Calculated properties

With DFT (PBEsol), we obtain for Cd4S2TeSe [Pm] a bulk modulus of 53 GPa.
With DFT-LDA, we obtain for Cd2SSe [P4/nmm] a density of electronic states g(E) within roughly 0.4 eV on either side of the Fermi level of 0.251 states/eV per atom.
With DFT-LDA, we obtain for B1 YSe (remark: doubtful) a density of electronic states g(E) within roughly 0.4 eV on either side of the Fermi level of 0.436 states/eV per atom.
With DFT-LDA, we obtain for the point defect Cu_i^{0} in MgSnSb2 [R3m] (28-atom supercell) a density of electronic states g(E) within roughly 0.4 eV on either side of the Fermi level of 0.229 states/eV per atom.
Calculations on a (11-20)-oriented surface of TiMoC [P3m1] (film 7.5 angstroms in thickness) with DFT (PBEsol) yield a workfunction of 3.60 eV.
In experiments on SiO2 (phase not stated), the electron affinity is 0.9 eV. With HSE06@PBE, we obtain for the (010) surface of SiO2 [Cc] (13.2 Å film) an EA of 4.41 eV.
Calculations on SrCaCl4 [R-3m] with HSE06@PBE yield a theoretical band gap Eg of 6.41 eV.
Calculations on the point defect Ge_As in Th4AsP3 [Im-3m] (substituted fraction x = 1/4) with r2SCAN meta-GGA yield a density of electronic states g(E) within roughly 0.4 eV on either side of the Fermi level of 0.657 states/eV per atom.
Calculations on a film, in (001) orientation, of ZrSb (thickness: approx. 8 Å) with r2SCAN meta-GGA yield a workfunction of 3.93 eV.
Calculations on a (010)-oriented surface of Al6As4SbP [Cm] (film 6.1 angstroms in thickness) with DFT-LDA yield an EA of 5.16 eV.
Calculations on AlIn3GaP5 [Pm] with DFT (PBE) yield a ρ of 4.106 g/cm³, an average nearest-neighbor distance of 2.448 Å, an a of 7.073 Å, a b of 4.084 Å, a length of lattice vector c of 16.85 Å and an angle between the a and c axes of the conventional cell of 98.05 degrees.
With revPBE, we obtain for a (110)-oriented surface of BiTaO4 [I41/amd] (film 10.6 angstroms in thickness) (remark: doubtful: it includes the strain energy of another functional's geometry) an E_surf of 0.48 J/m².
Calculations on CuCdHf2O6 [R3] with DFT (PBEsol) yield a ρ of 8.684 g/cm³, an average nearest-neighbor distance of 2.056 Å, an a of 5.411 Å, a length of lattice vector c of 14.23 Å and an average distance between Hf and its 6 nearest neighbours of 2.083 Å.
When bulk PdSeS (alloy, Pbca) is measured, the band gap is 0.65 eV. Calculations on a (010)-oriented surface of PdSeS [P21/c] (film 5.8 angstroms in thickness) with DFT (PBE) yield a theoretical minimum direct band gap of 0.757 eV.
Calculations on the point defect Si_Al in AlGaAs2 [P4/mmm] (substituted fraction x = 1/8) with DFT (PBE) yield a substitution energy E_sub of 0.79 eV.
Calculations on In4Sb3P [P-43m] with PET-OMAD-S (machine-learned potential) yield a bulk modulus of 47 GPa.